Calculated properties

G0W0 from r2SCAN run on α-chromium oxyhydroxide (space group R3m) finished: smallest same-spin direct gap from G0W0 on top of r²SCAN = 4.35 eV, energy separation between spin-up and spin-down conduction band edges from one-shot GW on r2SCAN = 0.00 eV, G₀W₀(r²SCAN) bandgap = 4.31 eV, valence band edge spin splitting (G0W0 on r2SCAN) = 0.00 eV; vs expt.: CrO(OH) (phase not stated): optical gap = 3.0 eV (n-type inner layer of passive film on Cr, pH 8.5 buffer, photocurrent spectroscopy)
r2SCAN+rVV10 run on rhombohedral GeSe (space group R3m) finished: mean atomic volume = 22.9 Å³ per atom; vs expt.: GeSe (Pnma): volume = 22.57 Å³/atom (diffraction)
r²SCAN run on anti-ReO3-type sodium nitride finished: formation enthalpy = 0.20 eV atom⁻¹
PBE run on calcium ferrite (CaFe2O4) (space group I-4) finished: largest local moment = 3.23 μB, magnetisation μ0M = 0.00 T, FM stabilisation energy against the most favourable competing order = -628 meV per magnetic atom; vs expt.: CaFe2O4 (Pnma): ordered moment = 4 μB (for Fe, 4.2 K)
PBE run on LaTiGe (space group I4/mmm) finished: largest local moment = 0.77 μB, magnetisation μ0M = 0.26 T, absolute DOS spin polarization at EF = 19 %, FM stabilisation energy against the most favourable competing order = 0.0 meV per magnetic atom
r2SCAN+D4 run on Li2Cd(CO3)2 (space group R-3) finished: formation enthalpy = -1.78 eV atom⁻¹
HSE06 run on AgYTe2 (space group P-421m) finished: computed band gap = 1.49 eV
r2SCAN+D4 run on CNCl (space group P-3m1) finished: formation enthalpy = 0.35 eV atom⁻¹
PBE run on Mg4Cr3O13 (space group I-42m) finished: mean atomic volume = 16.3 Å³ per atom
r2SCAN+rVV10 run on CaNiSb (space group P4/nmm) finished: ρ = 5.66 g/cm³, energy relative to the most stable decomposition products = 46 meV atom⁻¹, cohesive energy (E_coh) = 4.01 eV atom⁻¹, density of states at the Fermi energy = 0.83 per eV per atom
r²SCAN run on AuSnF8 (space group C2/c) finished: mean atomic volume = 14.1 Å³ per atom
HSE06 run on magnesium nitride chloride (Mg2NCl) (space group I-42d) finished: formation enthalpy = -1.13 eV atom⁻¹
r2SCAN+rVV10 run on strontium bromide iodide (SrIBr) (space group Pnma) finished: mean atomic volume = 37.8 Å³ per atom
r2SCAN+rVV10 run on NaNi3Be2Sb2 (space group R-3m) finished: ρ = 6.13 g/cm³, energy relative to the most stable decomposition products = 53 meV atom⁻¹, cohesive energy (E_coh) = 4.01 eV atom⁻¹, density of states at the Fermi energy = 0.44 per eV per atom
r2SCAN+rVV10 run on tetragonal bismuth cobaltite finished: ρ = 8.17 g/cm³, energy relative to the most stable decomposition products = 52 meV atom⁻¹, cohesive energy (E_coh) = 4.53 eV atom⁻¹
r²SCAN run on LiZnGe (space group P-6m2) finished: formation enthalpy = -0.28 eV atom⁻¹
r²SCAN run on MgI2O8 (space group C2/c) finished: mean atomic volume = 12.4 Å³ per atom
r2SCAN0 run on Mg2B6O11 (space group C2) finished: net magnetization = 0.00 μB per atom
r²SCAN run on YFeS2 (space group I4122) finished: mean atomic volume = 20.7 Å³ per atom
PBE run on Ta6OsSi2 (space group I4/mcm) finished: mean atomic volume = 16.8 Å³ per atom
r2SCAN+rVV10 run on RbNi4S4 (space group Cmmm) (remark: the magnetic order is undecided) finished: net magnetization = 0.00 μB per atom
r²SCAN run on BaLu3ZrN5 (space group P21/m) finished: net magnetization = 0.00 μB per atom
r2SCAN+U+rVV10 run on K2NiF4-type Sr2CrO4 finished: ρ = 5.35 g/cm³, energy relative to the most stable decomposition products = -16 meV atom⁻¹
PBE run on rhombohedral lead zirconate (space group R3c) finished: mean atomic volume = 14.8 Å³ per atom; vs expt.: PbZrO3 (Pbam): volume = 14.27 Å³/atom (100 K, diffraction)
r²SCAN run on strontium tetraphosphate (Sr3P4O13) (space group P1) finished: net magnetization = 0.00 μB per atom
r²SCAN run on KFeRuF7 (space group Imma) finished: largest local moment = 3.83 μB, magnetisation μ0M = 0.00 T, FM stabilisation energy against the most favourable competing order = -16.4 meV per magnetic atom
r2SCAN+rVV10 run on GdPtCu2Zn2 (space group C2221) finished: formation enthalpy = -0.51 eV atom⁻¹
r²SCAN run on ordered Ta0.75Nb0.25O2 (space group C2) finished: ρ = 9.17 g/cm³, energy relative to the most stable decomposition products = 27 meV atom⁻¹, cohesive energy (E_coh) = 7.29 eV atom⁻¹
r²SCAN run on K2MgGe4 (space group F-43m) finished: net magnetization = 0.00 μB per atom
r2SCAN+U run on CoFe2F6 (space group P42/mnm) finished: largest local moment = 3.46 μB, magnetisation μ0M = 0.00 T, FM stabilisation energy against the most favourable competing order = -18 meV per magnetic atom
r²SCAN run on Na2RuOsO6 (space group P21/c) finished: formation enthalpy = -1.42 eV atom⁻¹
PBE run on Pb2WO5 (space group C2/m) finished: ρ = 7.48 g/cm³, energy relative to the most stable decomposition products = -19 meV atom⁻¹, cohesive energy (E_coh) = 5.48 eV atom⁻¹